Formula  Symmetry  Functional  Result  experiment
zinc beryllium telluride ZnBe₄Te₅  I4̄m2  HSE06 hybrid DFT  calculated smallest direct gap 2.60 eV; calculated energy gap including spin-orbit interaction 2.30 eV; ρ 5.20 g cm⁻³; decomposition energy ΔE_d (compound minus competing phases) 16 meV/atom  -
Li6SrBi2Te  R3m  HSE06+D3  calculated smallest direct gap 2.01 eV; ρ 5.51 g cm⁻³; decomposition energy ΔE_d (compound minus competing phases) 22 meV/atom  -
AgCuHgZnBr₆  C2  r2SCANh  calculated smallest direct gap 1.81 eV; ρ 5.05 g cm⁻³; decomposition energy ΔE_d (compound minus competing phases) 15 meV/atom  -
PtSnO4  Pnma  HSE06 hybrid DFT  calculated smallest direct gap 2.49 eV  -
Ge4Te3Se  P2/c  HSE06 hybrid DFT  calculated smallest direct gap 0.67 eV; calculated energy gap including spin-orbit interaction 0.55 eV  -
RhSbO4  I41md  HSE06 hybrid DFT  calculated smallest direct gap 2.15 eV  -
Li₃ScTi₄Co₂Ni₃Ge₅  C2  HSE06 hybrid DFT  calculated smallest direct gap 1.29 eV  -
copper gold tantalum telluride CuAu₂TaTe₄  P4₂/n  HSE06 hybrid DFT  calculated smallest direct gap 1.55 eV  -
strontium lead telluride Sr₃PbTe₄  Pm3̄m  HSE06 hybrid DFT  calculated smallest direct gap 1.83 eV  -
GeSb3O6  P21  HSE06 hybrid DFT  calculated smallest direct gap 2.73 eV  -
lead titanium vanadium oxide Pb₂TiVO₆  Pmm2  r2SCAN+U  calculated smallest direct gap 1.85 eV  -
SiO2  Pm  HSE06 hybrid DFT  calculated smallest direct gap 7.55 eV  SiO2 (P42/mnm): optical gap = 8.75 eV (single crystal, 290 K, optical absorption threshold)
M'-type yttrium orthotantalate  -  HSE06 hybrid DFT  calculated smallest direct gap 6.15 eV; calculated energy gap including spin-orbit interaction 5.74 eV; ρ 7.53 g cm⁻³; decomposition energy ΔE_d (compound minus competing phases) -61 meV/atom  optical gap = 5.1 eV (at an unstated temperature, from absorption and luminescence, on a powder); YTaO4 (C2/c): band gap = 5.0 eV (transmittance); YTaO4 (M' monoclinic, P2/c): density = 7.55 g/cm³ (lightly doped phosphor)
MgIn₂SiAs₄  I4̄  HSE06 hybrid DFT  calculated smallest direct gap 1.16 eV; ρ 4.68 g cm⁻³; decomposition energy ΔE_d (compound minus competing phases) 19 meV/atom  -
Fe2Ga2As2O9  Pbam  r2SCAN+U  calculated smallest direct gap 2.70 eV  -
MoSiP₂S  P3m1  r2SCAN+rVV10  calculated smallest direct gap 1.23 eV  -